Simulation summary

According to r2SCAN+rVV10, Ru3Ir2Co2 in R-3m has a D(E) averaged from about 0.2 eV below to about 0.2 eV above EF of 1.068 states/eV per atom, a near-EF spin polarization of -16.46 % and a largest local magnetic moment (spin contribution) of 1.971 Bohr magnetons.

In experiments on MnGa4 (Im-3m), the ordered moment is 0.8 μB (for Mn, at 1.5 K, by neutron powder diffraction, on a polycrystal). According to HSE06, MnGa4 in Im-3m (+2% biaxial strain parallel to (110)) (remark: not the ground state) has a D(E) averaged from about 0.2 eV below to about 0.2 eV above EF of 0.271 states/eV per atom, a near-EF spin polarization of 45.60 % and a largest local magnetic moment (spin contribution) of 1.759 Bohr magnetons.

At the LDA level, A15 trimolybdenum silicide in Pm-3n (under uniaxial strain of -4.5% in the [001] direction, other dimensions fixed) (remark: doubtful) shows a D(E) averaged from about 0.2 eV below to about 0.2 eV above EF of 0.481 states/eV per atom.

According to r2SCAN, AuAg8 in I4/mmm ((001) plane strained biaxially by +1.5%, remaining dimensions unchanged) has a D(E) averaged from about 0.2 eV below to about 0.2 eV above EF of 0.264 states/eV per atom, a strain energy of 5.092 meV per atom and an average in-plane normal stress (+ tensile, − compressive) of 3.085 GPa.

According to MS-PBEl, IrNi5 in C2/m has a D(E) averaged from about 0.2 eV below to about 0.2 eV above EF of 1.234 states/eV per atom, a near-EF spin polarization of -47.97 % and a largest local magnetic moment (spin contribution) of 0.825 Bohr magnetons.

According to HSE06, TiIrCuAl5 in P3m1 (+3% biaxial strain parallel to (0001)) has a D(E) averaged from about 0.2 eV below to about 0.2 eV above EF of 0.358 states/eV per atom.

At the TPSS level, NbFeIrNi in Pmmm (-3% biaxial strain parallel to (001)) shows a D(E) averaged from about 0.2 eV below to about 0.2 eV above EF of 0.522 states/eV per atom, a Fermi velocity averaged over the Fermi surface of 4.156 10⁵ m/s, a near-EF spin polarization of -45.34 % and a largest local magnetic moment (spin contribution) of 1.788 Bohr magnetons.

According to MS2, Ti5TaSb2 in P-4m2 (remark: doubtful: the average over energy may be far from the value at the Fermi level itself, and can even change the other way) has a D(E) averaged from about 0.2 eV below to about 0.2 eV above EF of 1.522 states/eV per atom.

At the LDA level, Ti6O in P-31m (under uniaxial strain of +2% in the [0001] direction, other dimensions fixed) shows a D(E) averaged from about 0.2 eV below to about 0.2 eV above EF of 0.818 states/eV per atom.

At the r2SCAN level, CoCuSn in I4mm (pressure: 8 GPa) shows a D(E) averaged from about 0.2 eV below to about 0.2 eV above EF of 0.559 states/eV per atom, a Fermi velocity averaged over the Fermi surface of 4.261 10⁵ m/s, a near-EF spin polarization of -33.60 % and a largest local magnetic moment (spin contribution) of 0.932 Bohr magnetons.

At the vdW-DF-cx level, Fe2MnPd in Fm-3m shows a D(E) averaged from about 0.2 eV below to about 0.2 eV above EF of 1.499 states/eV per atom, a Fermi velocity averaged over the Fermi surface of 1.716 10⁵ m/s, a near-EF spin polarization of -4.96 % and a largest local magnetic moment (spin contribution) of 2.650 Bohr magnetons.

At the r2SCAN level, ScAuSn in P-62m shows a D(E) averaged from about 0.2 eV below to about 0.2 eV above EF of 0.414 states/eV per atom.

According to HSEsol, Mo2IrCo in P4/mmm has a D(E) averaged from about 0.2 eV below to about 0.2 eV above EF of 0.399 states/eV per atom and a Fermi velocity averaged over the Fermi surface of 8.441 10⁵ m/s.

According to SOGGA, ZrSeTe in C2/m (-0.8% uniaxial strain along [010]) has a D(E) averaged from about 0.2 eV below to about 0.2 eV above EF of 0.173 states/eV per atom.

As measured, unstrained Fe3Ge (Pm-3m) has an ordered moment of 2.2 μB (for Fe, by magnetisation measurements). According to PBEsol, Fe3Ge in Fm-3m (+0.5% [111] uniaxial strain) has a D(E) averaged from about 0.2 eV below to about 0.2 eV above EF of 0.762 states/eV per atom, a Fermi velocity averaged over the Fermi surface of 2.724 10⁵ m/s, a near-EF spin polarization of -21.62 %, a largest local magnetic moment (spin contribution) of 2.526 Bohr magnetons, a magnetocrystalline anisotropy energy (positive for an easy axis) of 0.000 meV per atom and a magnetocrystalline anisotropy energy per unit volume (positive values favor an easy axis) of -0.003 MJ/m³.

According to LAK, Ru2BiO6 in P-31m ((0001) plane strained biaxially by +3%, remaining dimensions unchanged) (remark: doubtful: the average over energy may be far from the value at the Fermi level itself, and can even change the other way) has a D(E) averaged from about 0.2 eV below to about 0.2 eV above EF of 0.776 states/eV per atom.